Simulation summary

DFT (r2SCAN) predicts that GaRbBr3 (C2/m, monoclinic) has a volume of 37 Å³/atom.

PBEsol+SOC predicts that Ag3Au (I4/mmm, tetragonal) has a density of states within about 0.2 eV of the Fermi level of 0.276 states/eV per atom and a mean Fermi velocity of 12.36 10⁵ m/s.

DFT-LDA gives beta-cristobalite SiO2 (I-42d, tetragonal) (+2% [110] uniaxial strain, lateral dimensions fixed) a computed smallest direct gap of 5.649 eV. Measurements on unstrained SiO2 (P42/mnm) find an optical gap of 8.75 eV (single crystal, 290 K, optical absorption threshold).

r2SCAN+D3(BJ) predicts that YFI2 (P63/mmc, hexagonal) has a lowest optical phonon at the zone centre (negative if imaginary) of 15.16 cm⁻¹.

MS1 gives NbBiO4 (I41/amd, tetragonal) an energy of formation of -2.1 eV/atom.

BEEF-vdW gives SiGeS2Se2 (P21, monoclinic) an energy of formation of -0.5 eV/atom.

DFT (r2SCAN) predicts that SrZn4Si3 (P4/mmm) (on the lattice of CaZn4Si3) has a computed band gap of 0.0 eV.

hybrid DFT (HSE06) predicts that Zn3MgSi4As8 (P1, triclinic) (remark: doubtful: it includes the strain energy of another functional's geometry) has an energy of mixing from MgSiAs2 and ZnSiAs2 in the Pna21 structure of 5.881 meV/atom.

BLYP gives Cs2TeBr3Cl3 (Cm) a hole mass (harmonic mean over directions) of 2.414 m_e.

GAM gives Na3HCl2 (P-3m1, trigonal) a hole mass (harmonic mean over directions) of 2.304 m_e, a shear modulus (Hill average) of 10.16 GPa, a Young's modulus (Hill average) of 26.38 GPa, an elastic constant C11 of 34.92 GPa and an elastic constant C12 of 18.29 GPa.

DFT (PBEsol) gives Ge3S2Te (P-3m1, trigonal) a shear modulus (Hill average) of 49.11 GPa, a Young's modulus (Hill average) of 117.9 GPa, an elastic constant C11 of 127.6 GPa, an elastic constant C12 of 28.40 GPa, an elastic constant C13 of 43.39 GPa and an elastic constant C33 of 105.5 GPa.

hybrid DFT (HSE06) gives Rh3Y2Ge (R-3m, rhombohedral) an energy of formation of -1.1 eV/atom.

PET-OMAD-S (machine-learned potential) predicts that Ca2LaSe3 (Immm) has a lowest optical phonon at the zone centre (negative if imaginary) of 74.48 cm⁻¹.

HISS predicts that TiMoCN (P2/m, monoclinic) has a density of states within about 0.2 eV of the Fermi level of 0.278 states/eV per atom.

DFT (PBEsol) gives LiY5S8 (I-4, tetragonal) an energy of formation of -2.1 eV/atom.

vdW-DF-C09 gives Cu2LiRbBr4 (I222, orthorhombic) a hole mass (harmonic mean over directions) of 0.965 m_e.

MACE-MPA-0 (machine-learned potential) gives Ga3In2As4Sb (Cm, monoclinic) a lowest optical phonon at the zone centre (negative if imaginary) of 48.77 cm⁻¹.

optB86b-vdW predicts that AlGaB2N4 (R3m, rhombohedral) (P = 10 GPa) has a volume of 8 Å³/atom.

r2SCAN+SOC gives Sn2GaPtBa (Imm2, orthorhombic) (remark: doubtful: it includes the strain energy of another functional's geometry) an energy of formation of -0.7 eV/atom.

hybrid DFT (HSE06) predicts that BiCo2K3O6 (C2/m, monoclinic) (remark: not the ground state) has a mean distance from Co to its 6 nearest neighbours of 2.177 Å.

DFT (PBEsol) gives BiCdKCl6 (P312, trigonal) a static permittivity of 9.

DFT (r2SCAN) predicts that SnInAu2 (R3m, rhombohedral) (remark: doubtful) has a mean Fermi velocity of 10.80 10⁵ m/s.

HSE06+BSE gives RbLiSO4 (F-43m) (on the lattice of CsLiSO4) a binding energy of the lowest direct exciton of 1.439 eV and a refractive index at 589 nm with excitons of 1.541.

DFT (r2SCAN) predicts that K2FBr (R-3m) has a computed smallest direct gap of 4.739 eV.